Simulation summary

According to r²SCAN, Li2Ge5 (P4/mbm) has a density of 5.415 g/cm³, a mean nearest-neighbour distance of 2.716 angstrom, a cell parameter a of 9.112 angstrom, a unit cell dimension c of 2.785 angstrom and an average nearest-neighbor distance at the 10-coordinate Ge site of 2.782 angstrom. According to r²SCAN, Cd5S3SeTe (Imm2) has a density of 5.145 g/cm³, a mean nearest-neighbour distance of 2.607 angstrom, a cell parameter a of 4.313 angstrom, a unit-cell parameter b of 4.313 angstrom, a unit cell dimension c of 30.01 angstrom and an average nearest-neighbor distance at the 4-coordinate Cd site of 2.630 angstrom. At the r²SCAN level, La2Hg (P63/mmc) shows a density of 8.391 g/cm³, a mean nearest-neighbour distance of 3.317 angstrom, a cell parameter a of 5.459 angstrom, a unit cell dimension c of 7.336 angstrom and an average nearest-neighbor distance at the 11-coordinate Hg site of 3.516 angstrom. According to GGA-PBEsol, Sc2V2IrCu (P4/mmm) has a density of 7.933 g/cm³, a mean nearest-neighbour distance of 2.701 angstrom, a cell parameter a of 2.993 angstrom, a unit cell dimension c of 10.46 angstrom and an average nearest-neighbor distance at the 8-coordinate Ir site of 2.611 angstrom. At the GGA-PBE level, hexagonal FeSe (P63/mmc) shows a density of 6.978 g/cm³, a mean nearest-neighbour distance of 2.531 angstrom, a cell parameter a of 3.839 angstrom, a unit cell dimension c of 5.028 angstrom and an average nearest-neighbor distance at the 6-coordinate Se site of 2.548 angstrom. Experimentally, FeSe (P63/mmc) has a density of 6.7 g/cm³ (hexagonal, 298 K) and a = 3.61, c = 5.87 Å (NiAs type, composition may deviate from nominal). At the GGA-PBEsol level, Cd3HgSe4 (Pm) shows a density of 6.263 g/cm³, a mean nearest-neighbour distance of 2.633 angstrom, a cell parameter a of 7.037 angstrom, a unit-cell parameter b of 4.315 angstrom, a unit cell dimension c of 7.453 angstrom and a lattice parameter β (conventional cell) of 90.00 °. According to GGA-PBE, In2Al2AsSb3 (Pmm2) has a density of 4.790 g/cm³, a mean nearest-neighbour distance of 2.664 angstrom, a cell parameter a of 4.445 angstrom, a unit-cell parameter b of 8.943 angstrom, a unit cell dimension c of 6.312 angstrom and an average nearest-neighbor distance at the 4-coordinate As site of 2.630 angstrom. At the GGA-PBEsol level, W (tungsten) (-1% isotropic strain within the (110) plane) shows a density of 19.65 g/cm³, a mean nearest-neighbour distance of 2.705 angstrom, a minimum distance from W to its nearest neighbors of 2.705 angstrom, a distance from tungsten to the furthest atom in its first coordination sphere of 2.740 angstrom and a perpendicular strain ε_⊥ along the (110) normal of 0.910 %. As measured, unstrained W (bcc, Im-3m) has a density of 19.3 g/cm³ (wire). According to GGA-PBE, Ni (Im-3m) has a density of 8.881 g/cm³, a mean nearest-neighbour distance of 2.425 angstrom, a cell parameter a of 2.800 angstrom and an average nearest-neighbor distance at the 8-coordinate Ni site of 2.425 angstrom. Experiment gives Ni (Fm-3m) a density of 8.8 g/cm³. Experiment gives Ni (Im-3m) a = 2.82 Å (film, 3.5 nm, grazing-angle XRD). According to GGA-PBEsol, FeRu (Pm-3m) (+1% isotropic strain within the (001) plane) has a density of 10.45 g/cm³, a mean nearest-neighbour distance of 2.531 angstrom, a minimum distance from Ru to its nearest neighbors of 2.531 angstrom, a distance from ruthenium to the furthest atom in its first coordination sphere of 2.531 angstrom and a perpendicular strain ε_⊥ along the (001) normal of -1.952 %. According to GGA-PBEsol, Zn3PbTe4 (P63mc) has a density of 5.969 g/cm³, a mean nearest-neighbour distance of 2.695 angstrom, a cell parameter a of 8.843 angstrom, a unit cell dimension c of 7.508 angstrom and an average nearest-neighbor distance at the 4-coordinate Pb site of 3.073 angstrom. According to GGA-PBE, MnRuCo2Pb2 (P-3m1) has a density of 11.95 g/cm³, a mean nearest-neighbour distance of 2.670 angstrom, a cell parameter a of 4.396 angstrom, a unit cell dimension c of 5.715 angstrom and an average nearest-neighbor distance at the 11-coordinate Pb site of 2.835 angstrom. According to GGA-PBE, GeSi3 (P3m1) has a density of 3.082 g/cm³, a mean nearest-neighbour distance of 2.385 angstrom, a cell parameter a of 3.895 angstrom, a unit cell dimension c of 6.434 angstrom and an average nearest-neighbor distance at the 4-coordinate Ge site of 2.409 angstrom. At the rev-vdW-DF2 level, Sn2Mo2SSe7 (P3m1) shows a density of 6.157 g/cm³, a mean nearest-neighbour distance of 2.620 angstrom, a cell parameter a of 3.613 angstrom, a unit cell dimension c of 24.20 angstrom and an average nearest-neighbor distance at the 6-coordinate Mo site of 2.572 angstrom. At the GGA-PBE level, Li2PdGa (F-43m) shows a density of 5.561 g/cm³, a mean nearest-neighbour distance of 2.641 angstrom, a cell parameter a of 6.100 angstrom and an average nearest-neighbor distance at the 8-coordinate Ga site of 2.641 angstrom. At the PBE+D3(BJ) level, Bi2S (P-3m1) shows a density of 8.754 g/cm³, a mean nearest-neighbour distance of 2.958 angstrom, a cell parameter a of 4.088 angstrom, a unit cell dimension c of 23.59 angstrom and a d_avg (S site to first-shell neighbours) of 2.947 angstrom. At the GGA-PBE level, Tl3IrF6 (Fm-3m) shows a density of 7.648 g/cm³, a mean nearest-neighbour distance of 2.337 angstrom, a cell parameter a of 9.277 angstrom and an average nearest-neighbor distance at the 6-coordinate Ir site of 2.024 angstrom. According to GGA-PBE, Sn3Si (P3m1) has a density of 4.950 g/cm³, a mean nearest-neighbour distance of 2.710 angstrom, a cell parameter a of 4.481 angstrom, a unit cell dimension c of 22.23 angstrom and an average nearest-neighbor distance at the 4-coordinate Sn site of 2.780 angstrom. According to GGA-PBEsol, BaGeO3 (barium germanate) (P63mc) has a density of 6.077 g/cm³, a mean nearest-neighbour distance of 2.090 angstrom, a cell parameter a of 5.732 angstrom, a unit cell dimension c of 4.955 angstrom and a shortest interatomic distance involving Ba of 2.792 angstrom. In the lab, BaGeO3 (hexagonal) shows a density of 4.73 g/cm³. According to GGA-PBE, ZrWO5 (Pmm2) has a density of 6.007 g/cm³, a mean nearest-neighbour distance of 1.888 angstrom, a cell parameter a of 3.846 angstrom, a unit-cell parameter b of 8.203 angstrom, a unit cell dimension c of 6.223 angstrom and an average nearest-neighbor distance at the 5-coordinate Zr site of 2.071 angstrom. According to GGA-PBE, Fe3Al (Fm-3m) has a density of 6.831 g/cm³, a mean nearest-neighbour distance of 2.486 angstrom, a cell parameter a of 5.740 angstrom and an average nearest-neighbor distance at the 8-coordinate Al site of 2.486 angstrom. Measurements on Fe3Al (Fm-3m) find a density of 6.72 g/cm³ (DO3, listed for Cr-containing Fe3Al (about 5% Cr, minor Mo, Nb, Zr, B)) and a = 5.78 Å (DO3, given for 25-35 at.% Al). According to GGA-PBE, HfZrGe2O8 (I-4) has a density of 7.054 g/cm³, a mean nearest-neighbour distance of 1.853 angstrom, a cell parameter a of 4.901 angstrom, a unit cell dimension c of 10.64 angstrom and an average nearest-neighbor distance at the 4-coordinate Ge site of 1.795 angstrom. At the r²SCAN level, ZrTiSi2O8 (P321) (P321 order with 100% unlike pairs) shows a density of 2.310 g/cm³, a mean nearest-neighbour distance of 1.706 angstrom, a cell parameter a of 5.291 angstrom and a unit cell dimension c of 19.17 angstrom. At the r²SCAN+D3(BJ) level, Au5HCl4 (I4/mmm) shows a density of 7.927 g/cm³, a mean nearest-neighbour distance of 2.188 angstrom, a cell parameter a of 10.88 angstrom, a unit cell dimension c of 3.990 angstrom and an average nearest-neighbor distance at the 2-coordinate Cl site of 2.439 angstrom. According to GGA-PBEsol, alpha-titanium has a density of 4.780 g/cm³, a mean nearest-neighbour distance of 2.835 angstrom, a cell parameter a of 2.896 angstrom, a unit cell dimension c of 4.578 angstrom and an average nearest-neighbor distance at the 12-coordinate Ti site of 2.866 angstrom. Measurements on it find a density of 4.5 g/cm³ (wire) and a = 2.95 Å (α, hexagonal). At the GGA-PBE level, Sr2ZrMnO6 (P4/mmm) (remark: not the ground state) shows a density of 5.308 g/cm³, a mean nearest-neighbour distance of 2.117 angstrom, a cell parameter a of 4.057 angstrom, a unit cell dimension c of 7.932 angstrom and an average nearest-neighbor distance at the 6-coordinate Mn site of 1.971 angstrom. According to GGA-PBE, YAl2N3 (Cmcm) has a density of 4.640 g/cm³, a mean nearest-neighbour distance of 1.996 angstrom, a cell parameter a of 4.595 angstrom, a unit-cell parameter b of 12.58 angstrom, a unit cell dimension c of 4.579 angstrom and an average nearest-neighbor distance at the 6-coordinate Al site of 2.200 angstrom. At the GGA-PBEsol level, Pb2TiHfO6 (P4mm) shows a density of 9.279 g/cm³, a mean nearest-neighbour distance of 2.070 angstrom, a cell parameter a of 3.998 angstrom, a unit cell dimension c of 8.250 angstrom and an average nearest-neighbor distance at the 6-coordinate Hf site of 2.074 angstrom. At the r²SCAN level, Sn3In2O6 (I4/mmm) shows a density of 6.608 g/cm³, a mean nearest-neighbour distance of 2.143 angstrom, a cell parameter a of 4.107 angstrom, a unit cell dimension c of 20.31 angstrom and a d_avg (Sn site to first-shell neighbours) of 2.507 angstrom. At the PBE+D3(BJ) level, ZrSSe (P-6m2) shows a density of 4.921 g/cm³, a mean nearest-neighbour distance of 2.636 angstrom, a cell parameter a of 3.594 angstrom, a unit cell dimension c of 12.20 angstrom and an average nearest-neighbor distance at the 6-coordinate Zr site of 2.636 angstrom. At the GGA-PBE level, GdN (Fm-3m) (+0.5% biaxial strain in the (110) plane) shows a density of 9.118 g/cm³, a mean nearest-neighbour distance of 2.495 angstrom, a minimum distance from Gd to its nearest neighbors of 2.495 angstrom, a distance from gadolinium to the furthest atom in its first coordination sphere of 2.505 angstrom and a perpendicular strain ε_⊥ along the (110) normal of -0.265 %. In the lab, unstrained GdN (NaCl type, Fm-3m) shows a density of 9.1 g/cm³. According to GGA-PBEsol, ZrOs (Pm-3m) has a density of 13.64 g/cm³, a mean nearest-neighbour distance of 2.813 angstrom, a cell parameter a of 3.248 angstrom and an average nearest-neighbor distance at the 8-coordinate Zr site of 2.813 angstrom. In the lab, it shows a = 3.263 Å (diffraction).